Computed values

compound; symmetry; case; experimental value; functional; remark; result
WZ AlAs(10-10) surface; -; 10.4 Å film; -; rev-vdW-DF2; doubtful: it includes the strain energy of another functional's geometry; surface energy 0.8 J/m²
monoclinic ClP15Th6Y2; Cm, #8; -; -; r2SCAN+SOC; doubtful: the average over energy may be far from the value at the Fermi level itself, and can even change the other way; density of states within about 0.4 eV of the Fermi level 0.149 states/eV per atom
orthorhombic Au2CuMn3Sn2; Amm2, #38; -; -; AM05; -; net magnetic moment 1.3 μB per atom
orthorhombic CoFe(100) surface; Cmmm, #65; 5.6 Å film; -; GGA-PBEsol; doubtful; spin polarisation near the Fermi level -66.57 %
alpha-SnO; P4/nmm; sheet, 1 layer; SnO (P4/nmm): electron affinity 3.8 eV (printed film about 4 nm thick, UPS); GGA-PBEsol; -; electron affinity 2.5 eV
trigonal CaMg2Sb2(0001) surface; P-3m1, #164; 14.9 Å film; -; GGA-PBE; -; ionization potential 3.6 eV
rhombohedral Al2O6PbSn; R3, #146; -; -; LDA; -; volume 11 Å³ per atom
orthorhombic GeO4Ti(100) surface; Pmn21, #31; 4.4 Å film; -; HSEsol; -; ionization potential 7.7 eV
trigonal GaSe3Y; P3m1, #156; isolated sheet, 1 layer; -; PBE+D3(BJ); doubtful: the gap is so narrow that the bands may be crossed or inverted; calculated band gap 0.1 eV
GeSb2Te4; R3m; sheet, 1 layer; -; HSE; doubtful; electron affinity 4.8 eV
trigonal AlAsGaN(11-20) surface; P3m1, #156; 5.3 Å film; -; GGA-PBEsol; -; "mean distance to the nearest neighbour 2.016 Å; distance between the film's outermost nuclei 4.539 Å; shortest distance between two atoms 1.830 Å"
α-SnSe; Pnma; sheet, 1 layer; SnSe (orthorhombic (GeS-type, Pnma)): electron affinity 4.03 eV ((100) face, photoemission plus optical absorption); LDA; -; electron affinity 3.7 eV